Ge2SSe in P21/m, no. 11, two-dimensional (2D) nanosheet, N = 4 layers
functional: HSE06@PBE
computed smallest direct gap: 1.650 eV
experimental value: bulk Ge2SSe (alloy, Pnma): smallest direct gap 1.38 eV (polarised absorption and photoreflectance)

zinc germanium dinitride (ZnGeN2) in P3m1, no. 156, (11-20) surface plane, thickness t = 9.5 Å
functional: GGA-PBE
remark: doubtful: the gap is so narrow that the bands may be crossed or inverted
computed smallest direct gap: 0.116 eV
experimental value: bulk ZnGeN2 (beta-NaFeO2-type orthorhombic, Pna21): band gap 3.4 eV (powder, UV-vis diffuse reflectance)